Simulation summary

magnesium zinc oxide (MgZnO<sub>2</sub>) (space group P-4m2) was studied in HSE06@PBE, where its computed smallest direct gap equals 3.592 eV. Experiment gives MgZnO2 (alloy, P63mc) a band gap of 4.5 eV (film).
Within PBEsol, a sheet of As is found to have a mean in-plane Young's modulus of the sheet of 35.59 N/m.
Within HSE06, BiSbS<sub>3</sub> (space group C2) is found to have a computed band gap of 1.96 eV.
SiC (space group P6<sub>3</sub>/mmc) was studied in PW91, where its density of states within about 0.2 eV of the Fermi level equals 0.118 states/eV per atom.
Within PBEsol, vanadium germanide (VGe<sub>3</sub>) (space group Pm-3n) (uniaxial [111] strain of +2.4%) is found to have a net moment of 0.38 μB/atom.
Ag<sub>2</sub>PbP<sub>2</sub>O<sub>7</sub> (space group P-1) (uniaxial [100] strain of -2%) was studied in PBEsol, where its longest distance from O to its first shell of neighbours equals 1.634 Å.
Within r2SCAN, sodium cobalt lead oxide (NaCoPbO<sub>4</sub>) (space group Cmcm) is found to have a largest spin moment on one atom of 2.900 μB.
MgSnSi<sub>2</sub>O<sub>7</sub> (space group C2) (under +2.25% shear between [001] and [010]) was studied in SevenNet-l3i5 (machine-learned potential), where its energy relative to the unstrained cell equals 1.716 meV/atom and its shear stress equals 2.099 GPa.
MgPbSSe (space group R3m) was studied in LDA, where its lowest optical phonon at the zone centre (negative if imaginary) equals 81.19 cm⁻¹.
Within PBEsol, Ca2InVO6 (space group P4/mmm) is found to have a density of states within about 0.2 eV of the Fermi level of 0.073 states/eV per atom.
Within PBEsol+U, sodium yttrium iron oxide (NaY<sub>2</sub>FeO<sub>6</sub>) (space group R-3) (+3% strain along the [0001] axis, no transverse cell relaxation) (remark: doubtful) is found to have a mean electron mass of 2.18 m_e.
Within PBE, ZnSiN<sub>2</sub> (space group P3m1) (remark: doubtful: it includes the strain energy of another functional's geometry) is found to have an energy of formation of -0.40 eV/atom.